Calculated properties

| crystal | space group | system | method | remark | result | measured |
|---|---|---|---|---|---|---|
| BaCaZnBi2 | Cmc21 | (100) surface, 4.8 Å film | vdW-DF3-opt1 | - | ionization potential 3.5 eV | - |
| (1 0 0) orthorhombic ordered ZnS₀.₂Te₀.₈ surface | Imm2, orthorhombic | slab thickness = 8.4 Å | vdW-DF2 | doubtful: it includes the strain energy of another functional's geometry | surface energy 0.3 J/m² | - |
| CoZnSn | - | (100) film, about 10 Å thick (on the ordered crystal's own axes), with Fe for the outermost Co | GGA-PBEsol | - | net moment 0.3 μB per atom | - |
| tetragonal ordered Ta₀.₅Nb₀.₅Ru₃ | I4/mmm, tetragonal | neutral Ta vacancy, periodic cell with 32 atoms | r²SCAN | - | density of states within about 0.4 eV of the Fermi level 1.109 states/eV per atom | - |
| monoclinic S3 Se1 Sn1 Ti1 | Pm, monoclinic | two-dimensional crystal, 1L | LDA | doubtful | ionization potential 6.1 eV | - |
| orthorhombic Ga1 La4 Sn3 | Pmm2, orthorhombic | Pb dopant on a Sn site (site 2 of 3), 1 in every 12 substituted | r²SCAN | - | density of states within about 0.4 eV of the Fermi level 0.777 states/eV per atom | - |
| orthorhombic Au1 Cd1 Rb1 S2 | Pcca, orthorhombic | neutral S vacancy, 40-atom cell, chemical potentials of the pure elements | MACE-MPA-0 (machine-learned potential) | - | defect formation energy 2.0 eV | - |
| trigonal Al3 Ga1 In2 P6 | P3m1, trigonal | neutral P vacancy (site 1 of 6), periodic cell with 36 atoms | PBEsol+D3(BJ) | doubtful | net spin moment of the cell 0.053 μB; largest spin moment on one atom 0.004 μB | - |
| monoclinic yttrium(III) selenide | C2/m, monoclinic | neutral Se vacancy (site 1 of 2), periodic cell with 30 atoms | HSE | doubtful: the moment doesn't fit the electron count, so bands are partly filled on this k-mesh | calculated widest gap near the Fermi level 1.385 eV; calculated gap between filled and empty levels 0.000 eV; net spin moment of the cell 1.5 μB; largest spin moment on one atom 0.100 μB | - |
| LaScO3 | R-3 | - | HSE | - | calculated band gap 5.6 eV | LaScO3 (Pnma): band gap 6.0 eV (onset of optical conductivity) |
| (0 1 0) orthorhombic ordered NiGe₀.₂₅Si₀.₇₅ surface | Pmn2₁, orthorhombic | slab thickness = 10.4 Å | LDA | doubtful: it includes the strain energy of another functional's geometry | surface energy 2.6 J/m² | - |
| hexagonal Os2 Yb1 | P6₃/mmc, hexagonal | Y dopant on an Yb site, 1 in every 12 substituted | HSE | - | substitution energy -1.4 eV | - |